Na3PuO4 (Fmmm) (ε_biax = +3.6% in the (001) plane) was studied in PBEsol+SOC, where its magnetic moment equals 0.3 μB/atom.

Within r2SCAN+D3(BJ), hcp Ar (P63/mmc) (at 1 GPa) is found to have a volume of 31 Å³/atom.

Within PBEsol, CeIrAl4Ga2 (P4/mmm) (at p = 1.5 GPa) is found to have a volume of 18 Å³/atom.

Within MACE-MPA-0 (machine-learned potential), Sc4AsTe2Se (I4/mmm) is found to have a lowest optical phonon at the zone centre (negative if imaginary) of 39.16 cm⁻¹.

Within rSCAN, ordered In0.4Al0.6As0.2Sb0.8 (Cm) is found to have a hole mass (harmonic mean over directions) of 0.154 m_e.

Within PBEsol, Cr5AlSi4 (P4/mmm) is found to have a formation energy of -0.1 eV/atom.

Within r²SCAN, double perovskite Ba2ZnWO6 is found to have a volume of 13 Å³/atom. Experiment gives it a volume of 13.37 Å³/atom (diffraction).

Pb3Ge2Sn (I-4m2) ((001) biaxial strain, ε∥ = -2.25%, ε⊥ = 0) was studied in HSE06, where its calculated band gap equals 0.0 eV.